Calculated properties

crystal & symmetry & theory & atomic volume [Å³ per atom] & lab value \\
\hline
Ti3Ge2N4 & P-3m1 & r2SCAN & 13.3 & - \\
triclinic Ti$_{2}$Sb$_{3}$S$_{4}$ & P$\bar{1}$ & r2SCAN+D4 & 24.9 & - \\
Ba2La2Sb3 & I-4 & r2SCAN & 36.8 & - \\
BaAl2Te4 & P2/m & r2SCAN+rVV10 & 35.3 & BaAl2Te4 (P4/nbm): volume 34.77 Å³/atom (diffraction) \\
tetragonal CaB$_{2}$C$_{2}$ & I4/mcm & HSEsol & 10.3 & - \\
tetragonal CaPbCdF$_{6}$ & P4/nmm & r2SCAN+rVV10 & 14.3 & - \\
trigonal Co$_{4}$Mn$_{9}$O$_{26}$ & P321 & r2SCAN+U+rVV10 & 10.7 & - \\
rhombohedral AuPaN$_{2}$ & R$\bar{3}$m & r2SCAN & 17.1 & - \\
monoclinic GeSiO$_{4}$ & C2 & r2SCAN & 13.1 & - \\
BiAs3O6 & P212121 & r2SCAN & 16.4 & - \\
hexagonal K$_{2}$BaAl$_{3}$Si$_{3}$ & P6$_{3}$/mcm & r2SCAN & 27.9 & - \\
tetragonal Li$_{2}$CuPSe$_{4}$ & I$\bar{4}$ & r2SCAN & 22.1 & - \\